Computed values

## Ti3Al (P63/mmc), -1% biaxial strain in the (11-20) plane
r2SCAN results
ε⊥ (normal to the (11-20) plane): 0.821 %

## MnAuSe4 (P2/m), ferromagnetic alignment
PBEsol results
volume per atom: 20.7 Å^3/atom

## MgScAlTe4 (I-4)
SevenNet-0 (machine-learned potential) results
volume per atom: 35.0 Å^3/atom

## PbTiAs2O8 (P-3)
MACE-MPA-0 (machine-learned potential) results
lowest ω_opt(Γ) (< 0 if imaginary): -95.05 cm^-1

## Ba2SrTi3O9 (Amm2), -3% biaxial strain in the (010) plane
MACE-MPA-0 (machine-learned potential) results
strain energy per atom: 24.58 meV atom⁻¹
average in-plane stress (σxx + σyy)/2 (tensile > 0): -10.74 GPa

## wurtz-stannite MgCu2SiS4, +1.5% biaxial strain parallel to (100)
CAM-B3LYP results
calculated band gap Eg: 6.00 eV
observed: unstrained MgCu2SiS4 (Pmn21): band gap 3.2 eV (powder, UV/Vis/NIR diffuse reflectance)

## Ga3AlSe3S (P3m1), at p = 4.5 GPa
rMGGAC results
lowest photon energy hν with α ≥ 10 μm⁻¹: 3.522 eV
reflectivity R(λ = 589 nm): 21.45 %
refractive index n (λ = 589 nm): 2.726
extinction coefficient κ (λ = 589 nm): 0.000
refractive index n (λ = 193 nm): 2.590
extinction coefficient κ (λ = 193 nm): 2.374

## ZnP2 (Pna21), at p = 10 GPa
HSE06 results
calculated band gap Eg: 2.10 eV
observed: ZnP2 (P43212): band gap 2.22 eV (roughly, an indirect gap, at 4.2 K, by optical absorption, on a single crystal)

## SrLaO4 (C2/m), C2/m-ordered, unlike-pair fraction 54%
HSE06 results
remark: doubtful: it includes the strain energy of another functional's geometry
ΔE relative to the Cm configuration: -11.67 meV atom⁻¹

## ordered Sn0.25Si0.75O2 (C2), +3% biaxial strain parallel to (001)
LDA results
remark: doubtful: the cell's symmetry or starting geometry may have kept it from a lower structure
calculated band gap Eg: 3.39 eV

## NaAu3ZrTe4 (Ima2)
PBEsol results
remark: doubtful
ΔE relative to the P-43m configuration: 67.84 meV atom⁻¹

## Mg3Zn3SeTe5 (P3m1)
LDA results
formation enthalpy: -0.54 eV/atom

## Sr2ScTaO6 (P4/mmm), using the Ba2ScTaO6 cell parameters
PBEsol results
remark: doubtful
harmonic mean of the directional hole effective masses: 1.462 m0

## Y2FeCoGe4 (P1)
HSE06 results
calculated band gap Eg: 0.00 eV

## Nb2Mo2SeTe7 (P3m1)
HSE06 results
remark: doubtful: it includes the strain energy of another functional's geometry
formation enthalpy: -0.45 eV/atom

## Al3BN4 (Imm2)
SCAN results
remark: doubtful
harmonic mean of the directional hole effective masses: 1.005 m0

## VTaCS2 (P3m1)
r2SCAN+rVV10 results
formation enthalpy: -1.02 eV/atom

## BaSiO3 (P212121), -1.2% biaxial strain parallel to (001)
r2SCAN results
a-axis length: 4.532 angstrom
lattice constant b: 5.550 angstrom
c lattice constant: 12.61 angstrom
ρ_calc: 4.468 g cm⁻³
mean nearest-neighbor separation: 1.820 angstrom
shortest Ba–neighbor distance in the first coordination shell: 2.633 angstrom
observed: BaSiO3 (P212121): a = 4.58, b = 5.611, c = 12.431 Å (XRD, on the paper's own axes); unstrained BaSiO3 (orthorhombic, P212121): density 4.399 g/cm³ (298 K)

## Fe5CoPd2Ni2 (P4/mmm), -1% biaxial strain parallel to (001)
r2SCAN results
volume per atom: 12.2 Å^3/atom

## Ni12MgSi3 (P4/mmm)
PBEsol results
volume per atom: 10.7 Å^3/atom

## Cd2Hg2Se3S (Pm)
SevenNet-0 (machine-learned potential) results
remark: without LO-TO splitting
highest optical phonon frequency at Γ: 239 cm^-1

## MgBeZn4S6 (Cm), +2% uniaxial strain along [100]
G0W0+BSE results
RI at 589 nm (incl. excitons): 2.412

## CsCuF6 (R-3), +0.5% biaxial strain parallel to (10-10)
PBEsol results
remark: doubtful
conduction-band effective mass: 2.89 m0

## MgSnSe2 (P4/nmm)
PET-OMAD-S (machine-learned potential) results
formation enthalpy: -0.81 eV/atom